{"compound": "BiSeI", "space_group": "P21/m, No. 11", "method": "r²SCAN+rVV10", "calculated band gap [eV]": 1.58, "experiment": "BiSeI (Pnma): band gap 1.29 eV (powder, diffuse reflectance)"}
{"compound": "Mo2As3", "space_group": "C2/m, No. 12", "system": "biaxial ε∥ = +1.6%, (001) plane", "method": "hybrid DFT (HSE06)", "calculated band gap [eV]": 0.00}
{"compound": "MnCa2Se3", "space_group": "Cmcm, No. 63", "system": "ferromagnetic (001) planes stacked antiferromagnetically", "method": "DFT (r2SCAN)", "calculated band gap [eV]": 1.89}
{"compound": "CTe2", "space_group": "P42/mnm", "method": "rMGGAC", "calculated band gap [eV]": 0.95}